{"formula": "ZrMoP", "sg": "P-62m", "xc": "r2SCAN, fully quasi-harmonic", "orientationally averaged coefficient of linear thermal expansion αL at room temperature from fully quasiharmonic r²SCAN calculations [10⁻⁶/K]": 7.0}
{"formula": "SmPO4", "sg": "P6222", "lab value": "SmPO4 (monazite, P21/c): formation enthalpy -1966 kJ/mol (powder, 298.15 K, high temperature drop solution calorimetry)", "xc": "r²SCAN", "ΔEf [eV per atom]": -3.24}
{"formula": "RbLiF2", "sg": "I-42d", "xc": "r²SCAN", "ΔEf [eV per atom]": -2.98}
{"formula": "ScAlMoO6", "sg": "P321", "xc": "r2SCAN+U", "theoretical direct gap Eg^dir [eV]": 2.45}
{"formula": "HfTa4C5", "sg": "I4/mmm", "xc": "LDA", "TD-DFT optical penetration depth δp at λ = 30.4 nm [nm]": 6.4, "TD-DFT optical penetration depth δp at λ = 58.4 nm [nm]": 7.3, "TDDFT reflectance at 30.4 nm [%]": 3.49, "TDDFT reflectance at 58.4 nm [%]": 29.2}
{"formula": "tungstia (WO3)", "sg": "R-3c", "lab value": "WO3 (P21/c): density 7.16 g/cm³ (specific gravity)", "xc": "r²SCAN", "crystal density [g cm⁻³]": 7.37, "decomposition energy ΔEd (compound minus competing phases) [meV/atom]": 35}
{"formula": "hexagonal barium metatitanate", "xc": "r2SCAN with independent particles and HSE06's gap, at 589 nm", "birefringence Δn at 589 nm for a photon energy below the direct gap": 0.031, "sub-direct-gap refractive index n(589 nm)": 2.31}
{"formula": "Zr2Sn", "sg": "P63/mmc", "xc": "r²SCAN", "phonon-limited resistivity at room temperature along the most conductive direction (r2SCAN) [μΩ-cm]": 28.05, "ρ_max/ρ_min over crystal directions in r2SCAN": 3.24, "r2SCAN electron-phonon resistivity at 77 K in the Ziman approximation [μΩ-cm]": 8.29, "temperature coefficient of resistivity (TCR) due to electron-phonon scattering at room temperature, calculated with r2SCAN [% per K]": 0.36, "τ_Drude (300 K, r2SCAN) [fs]": 33.5, "Drude plasma frequency calculated with r2SCAN [eV]": 1.68}
{"formula": "RbCd4Bi2As", "sg": "R-3m", "xc": "r2SCAN+rVV10", "width of the energy window where the principal components of Re ε differ in sign [eV]": 0.00, "chroma": 6, "CIE L*": 70, "a*": 0.00, "b* (yellowness/blueness)": -6, "minimum principal-axis plasma energy ħω_p,min [eV]": 0.70}
{"formula": "Ba3Al2Ge2", "sg": "Immm", "xc": "r²SCAN", "atomic volume [A^3/atom]": 32.1}
{"formula": "YRu3B2", "sg": "P6/mmm", "xc": "r²SCAN", "frequency of the highest optical mode at q = 0 neglecting LO–TO splitting [1/cm]": 609, "lowest optical phonon frequency [1/cm]": 35, "frequency of Y vibrating in phase with its periodic images [1/cm]": 116}
{"formula": "bismuth(III) chloride (BiCl3)", "sg": "R32", "xc": "r2SCAN+D4", "minimum energy spacing between the highest and second-highest valence bands near the band edge [eV]": 0.47, "mh* along the lightest direction [m0]": 0.67, "maximum eigenvalue of the hole effective-mass tensor [m0]": 0.83, "vertical energy spacing from the valence band edge to the next band below [eV]": 0.86, "mean effective mass m* of the heavier charge carrier [m0]": 0.72, "mean effective mass ratio max(me*, mh*)/min(me*, mh*)": 1.07}
{"formula": "Ba2P", "sg": "R-3m", "xc": "GGA-PBEsol", "intrinsic resistivity at 300 K [μΩ-cm]": 27.2}
{"formula": "diniobium pentoxide (Nb2O5)", "sg": "Pmm2", "case": "spin-restricted", "lab value": "Nb2O5 (phase not stated): formation enthalpy -455.2 kcal/mol (298 K, combustion calorimetry)", "xc": "r²SCAN", "ΔEf [eV per atom]": -2.80}
{"formula": "LaRu2Si2", "sg": "I4/mmm", "xc": "PBEsol, quasi-harmonic to first order", "PBEsol coefficient of linear thermal expansion (CLTE) at room temperature, averaged over the three axes [10⁻⁶/K]": 6.9, "mean linear CTE (300–1000 K, PBEsol) [10⁻⁶/K]": 7.3, "PBEsol Grüneisen parameter γ at room temperature": 1.25, "(∂P/∂T)_V at room temperature from PBEsol [MPa/K]": 2.68}
{"formula": "BeBrCl", "sg": "C2/m", "xc": "HSE", "theoretical direct gap Eg^dir [eV]": 7.23}
{"formula": "Si2IBr", "sg": "P3m1", "xc": "r2SCAN+rVV10", "electron effective mass m* [m0]": 0.32}
{"formula": "magnesium thioaluminate (MgAl2S4)", "sg": "R-3m", "xc": "r²SCAN", "TD-DFT optical penetration depth δp at λ = 30.4 nm [nm]": 417.7, "TD-DFT optical penetration depth δp at λ = 58.4 nm [nm]": 25.9, "TDDFT reflectance at 30.4 nm [%]": 0.18, "TDDFT reflectance at 58.4 nm [%]": 8.2, "absorption length ratio L_abs(30.4 nm)/L_abs(58.4 nm)": 16.2}
{"formula": "NbSiAs", "sg": "P4/nmm", "xc": "r²SCAN", "crystal density [g cm⁻³]": 6.69, "cohesive energy of the solid [eV per atom]": 5.30, "DOS(EF) [per eV per atom]": 0.177}
{"formula": "FeN", "sg": "F-43m", "case": "double counting: following, kelvin: 600", "xc": "PBEsol+DMFT at 600 K with no U on the anions", "magnetic-ion character at the poorer band edge in DMFT, set to 0 if gapless or if a wide band determines the gap [%]": 0.0}
{"formula": "LiCrTiS4", "sg": "P2/m", "xc": "r2SCAN+rVV10", "total magnetic moment per atom [Bohr magnetons per atom]": 0.00}
{"formula": "LiCa2NpO6", "sg": "P21/c", "xc": "r²SCAN", "crystal density [g cm⁻³]": 5.44, "decomposition energy ΔEd (compound minus competing phases) [meV/atom]": 48, "cohesive energy of the solid [eV per atom]": 5.65}
{"formula": "sulvanite-type copper niobium sulfide", "xc": "HSE", "theoretical electronic band gap [eV]": 2.63}
{"formula": "SrSb2S4", "sg": "R-3m", "xc": "r2SCAN, of the electrons alone, at long wavelengths", "linear birefringence": 0.738, "refractive index": 3.115}